In the lab, Ca2CdSb2 (Pnma) shows a volume of 29.25 Å³/atom (120 K, diffraction).
Q: What does HSE06+D3 give for Ca2CdSb2 [Pnma]?
A: The atomic volume is 27.6 Å³/atom.

Task: estimate the r2SCAN result for CaMnSe2 [R-3m].
Answer: atomic volume 23.0 Å³/atom

Task: estimate the r2SCAN+rVV10 result for PbSe3 [P21/m].
Answer: atomic volume 30.3 Å³/atom

In the lab, GdO4Ta (P2/c) shows a volume of 12.61 Å³/atom (diffraction).
Q: What does HSE06 give for M'-GdO4Ta?
A: The atomic volume is 12.7 Å³/atom.

Task: estimate the r2SCAN result for BaGeMg3N4 [Cm].
Answer: atomic volume 13.7 Å³/atom

Q: What does r2SCAN+U+rVV10 give for β-FeMoO4 [C2/m]?
A: The atomic volume is 13.6 Å³/atom.

Q: What does r2SCAN give for Be2MgTe3 [Cmc2_1]?
A: The atomic volume is 26.0 Å³/atom.

Q: What does r2SCAN give for olivine-type Mg2S4Si?
A: The atomic volume is 19.9 Å³/atom.